DFT results

GGA-PBE gives monoclinic MnCdO$_{2}$ [C2/m, #12] (ε_[100] = -0.8%, uniaxial) a lattice constant a of 5.615 Å, a lattice constant b of 3.238 Å, a lattice constant c of 5.760 Å, a density of 6.722 g/cm³, a mean distance to the nearest neighbour of 2.246 Å and a shortest distance from Cd to its first shell of neighbours of 2.392 Å.

PBE+D3(BJ) predicts that trigonal VMoS$_{4}$ [P$\bar{3}$m1, #164] (ε_[1$\bar{1}$00] = +1%, uniaxial) has a lattice constant a of 3.165 Å, a lattice constant c of 23.60 Å, a density of 4.491 g/cm³, a mean distance to the nearest neighbour of 2.369 Å, a shortest distance from V to its first shell of neighbours of 2.340 Å and a longest distance from V to its first shell of neighbours of 2.352 Å.

GGA-PBEsol gives Na2HCl [R-3m] (+2% biaxial strain in the (0001) plane) a lattice constant a of 3.796 Å, a lattice constant c of 18.08 Å, a density of 1.820 g/cm³, a mean distance to the nearest neighbour of 2.616 Å, a shortest distance from H to its first shell of neighbours of 2.570 Å and a longest distance from H to its first shell of neighbours of 2.570 Å.

PBE+U gives olivine lithium nickel phosphate a lattice constant a of 10.15 Å, a lattice constant b of 5.914 Å and a lattice constant c of 4.719 Å. Measurements on it find a = 10.032, b = 5.854, c = 4.677 Å (olivine, single crystal, 300 K, Pnma setting, diffraction, on the paper's own axes).

r²SCAN gives rhombohedral Mo$_{3}$W [R$\bar{3}$m, #166] a lattice constant a of 8.932 Å, a lattice constant c of 2.738 Å, a density of 12.42 g/cm³ and a mean distance to the nearest neighbour of 2.735 Å.

GGA-PBEsol predicts that rhombohedral Pt$_{2}$LaSi [R$\bar{3}$m, #166] has a lattice constant a of 4.194 Å, a lattice constant c of 15.67 Å, a density of 11.62 g/cm³ and a mean distance to the nearest neighbour of 2.660 Å.

GGA-PBE predicts that monoclinic CrNaP$_{2}$S$_{7}$ [C2, #5] has a lattice constant a of 8.646 Å, a lattice constant b of 9.755 Å, a lattice constant c of 6.679 Å, a density of 2.189 g/cm³, a mean distance to the nearest neighbour of 2.172 Å and a β of the conventional cell of 103.4 °.

GGA-PBE gives orthorhombic AgPtMo$_{2}$ [Pmm2, #25] (ε_[001] = +1%, uniaxial) a lattice constant a of 2.739 Å, a lattice constant b of 4.546 Å, a lattice constant c of 5.105 Å, a density of 12.92 g/cm³, a mean distance to the nearest neighbour of 2.739 Å and a shortest distance from Pt to its first shell of neighbours of 2.739 Å.

GGA-PBE predicts that rhombohedral GaInAs$_{2}$ [R$\bar{3}$m, #166] ((0001) biaxial strain, ε = -0.8%) has a lattice constant a of 3.913 Å, a lattice constant c of 19.50 Å, a density of 6.440 g/cm³, a mean distance to the nearest neighbour of 2.742 Å, a shortest distance from As to its first shell of neighbours of 2.698 Å and a longest distance from As to its first shell of neighbours of 2.874 Å.

GGA-PBE gives Cs2YAgF6 [Fm-3m] a lattice constant a of 9.389 Å, a density of 4.627 g/cm³, a mean distance to the nearest neighbour of 2.444 Å, a shortest distance from Ag to its first shell of neighbours of 2.511 Å and a longest distance from Ag to its first shell of neighbours of 2.511 Å.

GGA-PBE predicts that monoclinic CuTa [C2/m, #12] ((010) biaxial strain, ε = +2%) has a lattice constant a of 12.80 Å, a lattice constant b of 4.104 Å, a lattice constant c of 6.851 Å, a density of 12.86 g/cm³, a mean distance to the nearest neighbour of 2.541 Å and a shortest distance from Cu to its first shell of neighbours of 2.414 Å.

GGA-PBEsol gives cubic yttrium dialuminide [Fd$\bar{3}$m, #227] a lattice constant a of 7.808 Å, a density of 3.987 g/cm³, a mean distance to the nearest neighbour of 2.919 Å, a shortest distance from Al to its first shell of neighbours of 2.760 Å and a longest distance from Al to its first shell of neighbours of 2.760 Å. In experiments on it, a = 7.863 Å (powder XRD) and the density is 3.933 g/cm³ (X-ray density).